Formula  Space group  Case  Theory  Remark  Result  lab value
TaNbCN  Cm  ε_[100] = -2.4%, uniaxial  optB88-vdW  -  calculated VBM–CBM gap 0.00 eV  -
TaSiC2  P3m1  -  AM05  doubtful  D(E) averaged from about 0.4 eV below to about 0.4 eV above E_F 0.184 states/eV per atom  -
In2Ga2N3As  Pmm2  +1.5% equibiaxial strain in (100), other strain components zero  DFT (PBEsol)  -  calculated VBM–CBM gap 0.00 eV  -
WGeSi  I4mm  +1.5% biaxial strain in the (001) plane, other dimensions held  DFT (PBE)  -  avg. NN distance r_NN 2.652 Å; smallest first-neighbour distance of germanium 2.639 Å; d_max from Ge to its first coordination shell 2.743 Å  -
CdZnO2  R-3m  same cell size and shape as MgZnO2  DFT-LDA  -  electron band mass 0.20 m0  -
bismuth telluride (Bi2Te3)  R-3m  (0001)-plane biaxial strain: -1.6%  GFN1-xTB (tight binding)  without LO-TO splitting  top zone-centre optical mode 181 cm⁻¹  unstrained Bi2Te3 (tetradymite, R-3m): highest zone-centre phonon 134 cm⁻¹ (Raman spectroscopy)
Pb3Ge5  P3m1  -  DFT (PBE)  -  average volume per atom 29.5 A^3/atom  -
In4N2PSb  Cm  -  DFT-LDA  -  D(E) averaged from about 0.2 eV below to about 0.2 eV above E_F 0.198 states/eV per atom  -